{"compound": "AgPd3Fe", "space_group": "Cmcm", "method": "MACE-MPA-0 (machine-learned potential)", "E_form [eV atom⁻¹]": 0.0}
{"compound": "SbAlCl6", "space_group": "C2/m", "system": "(010)-plane biaxial strain: -0.5%", "method": "GW (G0W0 from r2SCAN)", "computed smallest valence-to-conduction band gap at the same k-point [eV]": 6.113}
{"compound": "Al3Ga2BAs6", "space_group": "Cm", "system": "(010) plane strained biaxially by +2.4%, remaining dimensions unchanged", "method": "LAK", "direction-averaged hole mass m_h (harmonic mean) [m0]": 0.208}
{"compound": "Nb3TaAs2P2", "space_group": "C2", "method": "PBEsol", "computed energy band gap [eV]": 0.0}
{"compound": "CdBe4S2Se3", "space_group": "Imm2", "method": "HSE06", "computed smallest valence-to-conduction band gap at the same k-point [eV]": 3.156}
{"compound": "VTiAs", "space_group": "P-62m", "method": "PBEsol+SOC", "computed energy band gap [eV]": 0.0}
{"compound": "Ba2TlVO6", "space_group": "R-3", "method": "PET-OMAD-S (machine-learned potential)", "remark": "without LO-TO splitting", "highest optical phonon frequency at Γ [1/cm]": 726}
{"compound": "AlSc4AgSe8", "space_group": "P-42m", "method": "HSE06", "computed energy band gap [eV]": 2.6}
{"compound": "Sr3Sb2O8", "space_group": "R-3m", "system": "(0001)-plane biaxial strain: +2%", "method": "PBEsol", "electron effective mass m* [m0]": 0.36}
{"compound": "MnO (manganese(II) oxide)", "space_group": "R-3m", "measured": "ordered moment 4.45 μB (AF rB1 (rhombohedrally distorted B1), for Mn)", "method": "PBEsol", "largest single-site spin moment (m_max) [μ_B]": 3.977}
{"compound": "EuHg", "space_group": "Pm-3m", "method": "N12", "electronic DOS in a window of about ±0.4 eV centered on the Fermi energy [states/eV per atom]": 1.929, "spin polarisation near the Fermi level [%]": 70.37, "largest single-site spin moment (m_max) [μ_B]": 6.670}
{"compound": "BiZnCaSb", "space_group": "I4/mmm", "system": "(100)-plane biaxial strain: +0.5%", "method": "LDA", "electronic DOS in a window of about ±0.2 eV centered on the Fermi energy [states/eV per atom]": 0.167}
{"compound": "Bi2MgO4", "space_group": "C2/m", "method": "MACE-MPA-0 (machine-learned potential)", "volume per atom [Å3/atom]": 15}
{"compound": "TiZr2Se3Te3", "space_group": "P3m1", "system": "at 4.5 GPa", "method": "MGGAC", "electronic DOS in a window of about ±0.2 eV centered on the Fermi energy [states/eV per atom]": 0.229}
{"compound": "VNb2TaO10", "space_group": "Cm", "system": "at 6 GPa", "method": "PBEsol", "electron effective mass m* [m0]": 0.74}
{"compound": "Ba2CaB6O12", "space_group": "R-3", "measured": "a = 7.165, c = 17.68 Å (diffraction structure determination)", "method": "HSE06", "a-axis lattice constant [Å]": 7.168, "lattice constant c [Å]": 18.00, "theoretical density [g/cc]": 3.555, "average nearest-neighbour interatomic distance [Å]": 1.533}
{"compound": "Ni5Co", "space_group": "P4/mmm", "method": "r2SCAN-L", "remark": "doubtful: it includes the strain energy of another functional's geometry", "E_form [eV atom⁻¹]": 0.0}
{"compound": "Co5MoHf6", "space_group": "Immm", "method": "SevenNet-0 (machine-learned potential)", "volume per atom [Å3/atom]": 16}
{"compound": "Hf2ZrS", "space_group": "Cmcm", "method": "r2SCAN", "electronic DOS in a window of about ±0.2 eV centered on the Fermi energy [states/eV per atom]": 0.505, "shear modulus (VRH average) [GPa]": 63.16, "Young's modulus E in the Hill approximation [GPa]": 163.2, "ν_VRH": 0.292, "polycrystalline P-wave velocity [km/s]": 4.527, "aggregate shear-wave velocity V_S [km/s]": 2.454}
{"compound": "fcc iron", "system": "under uniaxial strain of -1% in the [110] direction", "measured": "unstrained Fe (Fm-3m): volume 11.58 Å³/atom (diffraction)", "method": "AM05", "volume per atom [Å3/atom]": 11}
{"compound": "Zn4GeSb3", "space_group": "Pm-3m", "method": "GAM", "volume per atom [Å3/atom]": 24}
{"compound": "C2HCl5", "space_group": "Pnma", "system": "under uniaxial strain of +2.4% in the [001] direction", "method": "HSE06+D3(BJ)", "computed smallest valence-to-conduction band gap at the same k-point [eV]": 6.093, "direction-averaged hole mass m_h (harmonic mean) [m0]": 3.725}
{"compound": "NiAl3 (nickel trialuminide)", "space_group": "Pmmm", "system": "(001)-plane biaxial strain: -0.8%", "method": "r2SCAN", "volume per atom [Å3/atom]": 14}
{"compound": "PbZn6S7", "space_group": "R3m", "system": "on the lattice of CdZn6S7", "method": "r2SCAN", "electron effective mass m* [m0]": 1.08}